Simulation summary

DFT-PBEsol gives NaZnAs (space group P4/nmm) a Hill shear modulus of 23.56 GPa, a VRH-averaged elastic modulus E of 59.56 GPa, a stiffness matrix element C11 of 100.7 GPa, a stiffness matrix element C12 of 15.25 GPa, a stiffness matrix element C13 of 21.05 GPa and a stiffness matrix element C33 of 67.35 GPa. PBE+D3 predicts that CaCd2As2 (space group P-3m1) has a calculated Eg of 0.18 eV. HSE06@PBE gives a sheet of beta-gallium(II) sulfide (space group P63/mmc) (number of layers: 4) an ionization potential (IP) of 6.22 eV. Measurements on GaS (P63/mmc) find an ionisation energy of 6.5 eV. revPBE gives TiMoN2 (space group P-3m1) (remark: doubtful: it includes the strain energy of another functional's geometry) a formation energy from the elements of -1.00 eV atom⁻¹. DFT-PBE predicts that Heusler MnNi2Sb has a calculated Eg of 0.00 eV. DFT-r2SCAN gives an O substitutional on N (ON) (site 4 of 5) in YSc3InN5 (space group R3m) (1 out of 15) a unit-cell parameter a of 3.274 angstrom, a lattice parameter c of 39.74 angstrom, a mean dopant–neighbour distance over the 6 closest atoms of 2.339 angstrom and a change in average atomic volume of -0.260 %. optB88-vdW gives WMoSe4 (space group Pmma) a calculated lowest direct bandgap of 1.215 eV. In the lab, WMoSe4 (alloy, P63/mmc) shows a smallest direct gap of 1.56 eV (optical absorption at room temperature). HSEsol predicts that a sheet of Mo3S4SeTe (space group Cm) (2 layers) has a calculated Eg of 1.38 eV. DFT-PBE gives GeSiC(010) surface (space group C2/m) (6.9 Å thick film) a surface energy of 1.09 J/m^2. DFT-PBE predicts that NiCoAl (space group F-43m) has a unit-cell parameter a of 5.488 angstrom, a crystal density of 5.812 g cm⁻³, a mean nearest-neighbor separation of 2.376 angstrom and a shortest nearest-neighbor distance of 2.376 angstrom. MACE-MPA-0 (machine-learned potential) gives ThNiIn(10-10) surface (space group P-62m) (18.8 Å thick film) a surface energy of 1.20 J/m^2. PET-MAD-S 1.6+D3(BJ) (machine-learned potential) gives α-copper indium diselenide(110) surface (6.2 Å thick film) a surface energy of 0.55 J/m^2. WC predicts that cesium germanium tribromide (CsGeBr3) (space group I4/mcm) has a calculated Eg of 0.65 eV. DFT-PBE predicts that half-Heusler MgNiBi(110) surface (space group F-43m) (6.7 Å thick film) has a mean nearest-neighbor separation of 2.649 angstrom, a slab thickness d between the centres of the outermost atoms of 4.591 angstrom and a shortest nearest-neighbor distance of 2.568 angstrom. PET-OMat-S (machine-learned potential) gives ThCoAu (space group P63/mmc) a formation energy from the elements of -0.33 eV atom⁻¹. DFT-PBE predicts that an O substitutional on N (ON) (next to 1 Al and 4 Sc) in ScAl2N3 (space group P-3m1) (1 out of 18) (remark: doubtful: the moment doesn't fit the electron count, so bands are partly filled on this k-mesh) has a total magnetic moment per cell of 0.750 Bohr magnetons and a largest local magnetic moment (spin contribution) of 0.051 Bohr magnetons. MACE-MPA-0 (machine-learned potential) gives VSnH (space group P-6m2) (remark: doubtful: it relaxed to a cell whose proportions differ from the given one's by over 8%) a formation energy from the elements of -0.05 eV atom⁻¹. PBE0@PBE gives Pb5S4Te(100) surface (space group C2/m) (12.4 Å thick film) an electron affinity of 3.35 eV. DFT-PBE gives RhCuAl4 (space group I422) a density of states within about 0.4 eV of the Fermi energy of 0.415 states/eV per atom. vdW-DF-cx gives Rb3AgCr2O8 (space group P-3m1) (remark: doubtful) a mh* (harmonic average over directions) of 5.573 mₑ. PBE+D3(BJ) predicts that a sheet of nickel thiophosphate (NiPS3) (space group C2/m) (1 monolayer) (remark: not the ground state) has an energy of cleavage of 0.38 J/m^2. DFT-PBEsol predicts that the (11-20) surface of Mo3CrN4 (space group P-6m2) (5.6 Å film) (remark: doubtful) has a density of states within about 0.2 eV of the Fermi energy of 0.605 states/eV per atom. DFT-PBEsol predicts that GeSnPCl (space group R3m) has a density of states within about 0.2 eV of the Fermi energy of 0.095 states/eV per atom. CHGNet 0.3.0 (machine-learned potential) predicts that STO (SrTiO3) (space group P4mm) has an average volume per atom of 12.4 Å³/atom. When SrTiO3 (Pm-3m) is measured, the volume is 11.85 Å³/atom (diffraction). HSE03 predicts that a N substitutional on O (NO) (next to 2 Nb) in Pb2FeNbO6 (space group Pmm2) (16.7% N-doped) (remark: not the ground state) has a calculated largest spacing between adjacent energy levels near the Fermi level of 0.318 eV, a calculated electronic gap between occupied and empty levels of 0.000 eV, a total magnetic moment per cell of 4.083 Bohr magnetons and a largest local magnetic moment (spin contribution) of 3.771 Bohr magnetons. Experimentally, undoped PbFe0.5Nb0.5O3 (perovskite, Cm) has a band gap of 2.55 eV (powder, UV-Vis spectroscopy). PET-OMAD-S (machine-learned potential) predicts that InSn(010) surface (space group C2/m) (8.5 Å thick film) (remark: doubtful) has a surface energy of 0.48 J/m^2. DFT (LDA) gives SiSn(010) surface (space group Amm2) (H-passivated thin film, t = 8.4 Å) an electron affinity of 3.50 eV. PW91 gives W4GaS8(001) surface (space group F-43m) (4.9 Å thick film) a density of states within about 0.2 eV of the Fermi energy of 0.406 states/eV per atom. WC gives an In substitutional on Si (InSi) (next to 1 Hf, 2 Si, 4 Ti and 2 Zr) in HfZrTi2Si4 (space group P-1) (1 out of 16) (remark: doubtful: it includes the strain energy of another functional's geometry) a substitution energy of 2.05 eV. PBE+D3(BJ) predicts that a P substitutional on S (PS) (site 1 of 4) in TaMo3S8 (space group Pmm2) (1 out of 16) has a unit-cell parameter a of 3.190 angstrom, a cell length b of 11.90 angstrom, a lattice parameter c of 5.526 angstrom, a mean dopant–neighbour distance over the 3 closest atoms of 2.452 angstrom and a change in average atomic volume of -0.412 %. HSE06@PBE gives the (0001) surface of low quartz (silicon dioxide) (7.3 Å thick film) an electron affinity of 4.34 eV. Measurements on SiO2 (amorphous) find an electron affinity of 0.9 eV (300 K, approximate). DFT-PBEsol predicts that LiCaH3 (space group Pm-3m) has an average volume per atom of 9.1 Å³/atom.